Calculations on CoIn$_{2}$ (I4/mcm) with hybrid DFT (HSE06) (remark: doubtful) yield a mean atomic volume of 19.0 Å³ per atom. Measurements on CoIn2 (Fddd) find a volume of 18.46 Å³/atom (diffraction).

With HISS+SOC, we obtain for Ba2ZnWO6 (Fm-3m) a mean atomic volume of 13.2 Å³ per atom. As measured, it has a volume of 13.37 Å³/atom (diffraction).

Calculations on AsB$_{4}$N$_{2}$P (P3m1) (external pressure of 12 GPa) with DFT (PBEsol) yield a mean atomic volume of 8.7 Å³ per atom.

Calculations on BaMg2O3 (Immm) (-1.5% biaxial strain in the (010) plane) with rigid-ion Morse (force field) yield a mean atomic volume of 13.1 Å³ per atom.

Calculations on BrS$_{3}$Sb$_{2}$ScSe (Cm) with DFT (r2SCAN) yield a mean atomic volume of 25.4 Å³ per atom.

Calculations on Al$_{2}$AsBi$_{3}$Ga$_{2}$ (P3m1) with PET-OMat-S (machine-learned potential) yield a mean atomic volume of 31.2 Å³ per atom.

With vdW-DF-cx, we obtain for monoclinic CdHg4SSeTe3 (Cm, no. 8) a mean atomic volume of 30.9 Å³ per atom.

With DFT (r2SCAN), we obtain for RbSr3ZnPAs2 (Pmm2) a mean atomic volume of 36.0 Å³ per atom.

Calculations on Cu$_{2}$Ni (P$\bar{3}$m1) with hybrid DFT (HSE06) yield a mean atomic volume of 11.3 Å³ per atom.

With DFT (r2SCAN), we obtain for Cu$_{3}$PbSn$_{2}$ (R32) a mean atomic volume of 19.3 Å³ per atom.

With DFT (r2SCAN), we obtain for S$_{3}$SbY (P2$_{1}$/m) a mean atomic volume of 23.3 Å³ per atom.

With DFT (r2SCAN), we obtain for Ba$_{2}$Co$_{3}$Cu$_{2}$Ir (Pm) a mean atomic volume of 21.0 Å³ per atom.

With PET-OMAD-S (machine-learned potential), we obtain for Cu3As (Pm-3m) a mean atomic volume of 22.9 Å³ per atom. Experimentally, Cu3As (P-3c1) has a volume of 13.48 Å³/atom (diffraction).

Calculations on Nb$_{2}$TaTi (F$\bar{4}$3m) with DFT (PBEsol) yield a mean atomic volume of 17.2 Å³ per atom.

Calculations on CdIn$_{4}$O$_{8}$Zn (R3m) (biaxial ε$_{∥}$ = +1.6%, (0001) plane) with hybrid DFT (HSE06) yield a mean atomic volume of 13.5 Å³ per atom.

With DFT (PBEsol), we obtain for Ag2SiTe3 (Imm2) a mean atomic volume of 29.5 Å³ per atom.